We ran DFT-r2SCAN on Na2PSeS2 in C2/m and found that its V/N is 23.6 Å3/atom.
We ran r2SCAN+rVV10 on monoclinic ThIn2Cl6 in #14 and found that its V/N is 31.8 Å3/atom.
We ran DFT-r2SCAN on La3Y2Mg3 in Immm and found that its V/N is 31.9 Å3/atom.
We ran DFT-r2SCAN on cubic ZnIrFeV in #216 and found that its V/N is 13.0 Å3/atom.
We ran r2SCAN+rVV10 on orthorhombic CH3N5 in #19 and found that its V/N is 8.7 Å3/atom.
As measured, K2BeC4O8 (Pnma) has a volume of 13.14 Å³/atom (diffraction). We ran DFT-r2SCAN on orthorhombic K2BeC4O8 in #62 and found that its V/N is 13.1 Å3/atom.
We ran r2SCAN+rVV10 on Li2TlNp3Se6 in C2/m and found that its V/N is 27.0 Å3/atom.
We ran DFT-r2SCAN on tetragonal AlAg3Pd12 in #123 and found that its V/N is 15.2 Å3/atom.
When orthorhombic MgSr6Si2 in #71 is calculated with DFT-r2SCAN, the V/N is 37.9 Å3/atom.
We ran DFT-r2SCAN on tetragonal PtPdHf in #107 and found that its V/N is 17.0 Å3/atom.
We ran DFT-r2SCAN on monoclinic TiYBO5 in #15 and found that its V/N is 10.2 Å3/atom.
When trigonal MgYTlBr6 in #163 is calculated with r2SCAN+rVV10, the V/N is 33.7 Å3/atom.
In the lab, Er2BaSe4 (Pnma) shows a volume of 27.92 Å³/atom (100 K, diffraction). We ran r2SCAN+rVV10 on orthorhombic Er2BaSe4 in #62 and found that its V/N is 28.0 Å3/atom.
We ran DFT-r2SCAN on Y4In5 in P63/mcm and found that its V/N is 26.6 Å3/atom.
We ran r2SCAN+rVV10 on monoclinic AlAuS2 in #15 and found that its V/N is 25.2 Å3/atom.
When monoclinic Hf4C2O in #12 is calculated with DFT-r2SCAN, the V/N is 13.9 Å3/atom.
When orthorhombic In4Br3F in #31 is calculated with r2SCAN+rVV10, the V/N is 29.2 Å3/atom.
When tetragonal GaNi7As2 in #139 is calculated with DFT-r2SCAN, the V/N is 12.3 Å3/atom.
We ran r2SCAN+rVV10 on monoclinic BiHoRb2Se4 in #10 and found that its V/N is 30.7 Å3/atom.
We ran DFT-r2SCAN on monoclinic Pd2Mg3Y2 in #12 and found that its V/N is 22.3 Å3/atom.
We ran r2SCAN+rVV10 on hexagonal DyNdH2I4 in #187 and found that its V/N is 27.4 Å3/atom.
We ran DFT-r2SCAN on tetragonal Pt12Mn3Mo in #123 and found that its V/N is 15.1 Å3/atom.
We ran DFT-r2SCAN on monoclinic PuCrHgO6 in #14 and found that its V/N is 14.1 Å3/atom.
We ran r2SCAN+rVV10 on hexagonal Bi5HfY3 in #193 and found that its V/N is 27.6 Å3/atom.